DFT results

Ca2MgSTe2 (space group #71) by DFT (r2SCAN) → Te–neighbour distance averaged over the 6 closest atoms 3.084 Å
BaIn2 (space group Imma) by AM05 → enthalpy of formation -0.51 eV/atom
H5InK2 (space group #123) by vdW-DF3-opt1 → softest optical mode frequency at q = 0 (negative if unstable) 69.33 cm-1
MgS2 (space group #58) by DFT-PBEsol → B0 64 GPa
AlNbNiRu (space group #99) by MACE-MPA-0 (machine-learned potential) → cell volume per atom 14.3 Å3/atom
AlCu6Mg (space group #225) by hybrid DFT (HSE06) → enthalpy of formation -0.12 eV/atom
GeO7Sc2Si (space group #8), (001)-plane biaxial strain: -1.5% by DFT (r2SCAN) → softest optical mode frequency at q = 0 (negative if unstable) 118.3 cm-1, ε∞ (isotropic average) 3.454, directionally averaged long-wavelength refractive index 1.859
LiCa2NSe (space group P4/mmm) by PBEsol on HSE06 bands+SOC → isotropic average of the electron mobility at T = 300 K 91.17 cm2/V·s, electron mobility perpendicular to the c axis at 300 K 93.97 cm2/V·s, c-axis electron mobility at 300 K 85.58 cm2/V·s
MgSe4Sr (space group #23) by r²SCAN+D3(BJ)-ATM → calculated direct band gap 2.090 eV
AuInPt2 (space group #123) by MACE-MPA-0 (machine-learned potential) → Voigt–Reuss–Hill shear modulus 46.20 GPa, Young's modulus (Voigt–Reuss–Hill average) 127.1 GPa, stiffness matrix element C11 223.1 GPa, stiffness matrix element C12 143.0 GPa, stiffness matrix element C13 148.6 GPa, stiffness matrix element C33 202.5 GPa
CdSiO3 (space group R-3) by PET-OMat-S (machine-learned potential) → cell volume per atom 10.8 Å3/atom; vs expt.: CdSiO3 (P21/c): volume = 12.62 Å³/atom (293 K, diffraction)
FMg2N (space group #141) by DFT (LDA) → calculated direct band gap 2.346 eV
In2N6Sc3Y (space group #156), (10-10)-plane biaxial strain: +1.5% by DFT (r2SCAN) → cell volume per atom 12.6 Å3/atom
Al2B3N5 (space group #160), (0001)-plane biaxial strain: -2.25% by PET-MAD-S 1.6 (machine-learned potential) → strain energy Es 17.38 meV/atom, direction-averaged in-plane stress σip (positive for tension) -16.89 GPa
B2Co2Ta (space group #139), (110)-plane biaxial strain: -0.75% by HSE03 → calculated electronic band gap 0.00 eV
As2Ca2Sr (space group #164), (0001)-plane biaxial strain: +1.2% by DFT (r2SCAN) → calculated electronic band gap 1.84 eV
SrNi2Si2N (space group I4/mmm), +3% uniaxial strain along [100], other dimensions held by DFT (r2SCAN) → softest optical mode frequency at q = 0 (negative if unstable) 132.8 cm-1
COTi4 (space group #10) by DFT (LDA) → cell volume per atom 12.0 Å3/atom
LiMgPtSb (space group #216) by PET-MAD-S 1.6 (machine-learned potential) → enthalpy of formation -0.66 eV/atom
Mg2N2Zn (space group #12) by optB88-vdW (remark: doubtful) → directionally averaged hole effective mass (harmonic mean) 0.342 mₑ
I6Pb2Zn (space group #162) by HSE06+D3 → calculated direct band gap 3.161 eV
BiSbSTeSe (space group Cm), +2% biaxial strain in the (100) plane by PET-OMat-S+D3(BJ) (machine-learned potential) (remark: without LO-TO splitting) → highest Γ-point phonon frequency 223 cm-1
Al3AsInP3 (space group #38) by PBEsol+SOC → enthalpy of formation -0.43 eV/atom
B3 OZn by mBEEF → cell volume per atom 12.1 Å3/atom; vs expt.: OZn (P63mc): volume = 11.90 Å³/atom (293 K, diffraction)
delafossite AgGaO2 (space group #166), under uniaxial strain of +2% in the [11-20] direction by DFT (r2SCAN) → strain energy Es 3.062 meV/atom, σ_uniaxial (tensile > 0) 4.016 GPa
Al2InN6Sc3 (space group #47) by DFT-PBEsol → transverse elastic wave velocity in the polycrystal 5.476 km s⁻¹, Debye temperature from elastic constants 821.2 K
ClCsF6 (space group #148) by DFT-PBEsol (remark: without LO-TO splitting) → highest Γ-point phonon frequency 588 cm-1
Br2F4Rb2Se (space group #139) by DFT-PBEsol → Voigt–Reuss–Hill shear modulus 4.41 GPa, Young's modulus (Voigt–Reuss–Hill average) 12.05 GPa, stiffness matrix element C11 25.81 GPa, stiffness matrix element C12 8.43 GPa, stiffness matrix element C13 11.05 GPa
cubic BaO3Zr (space group #221), under uniaxial strain of +2% in the [001] direction by DFT-PBEsol → cell volume per atom 14.8 Å3/atom; vs expt.: unstrained BaO3Zr (Pm-3m): volume = 14.73 Å³/atom (diffraction)
vacancy-ordered double perovskite Cl6Cs2Pb by evGW+BSE → Eb (lowest direct exciton) 1.541 eV, optical gap (lowest bright exciton) 3.402 eV, real part of the complex refractive index at 589 nm with excitonic effects 1.743
F6VZn (space group #149) by DFT (r2SCAN) → near-EF spin polarization 100 %, largest single-site spin moment (m_max) 0.875 μB
Hf2NZr (space group #71) by DFT (LDA) → enthalpy of formation -1.23 eV/atom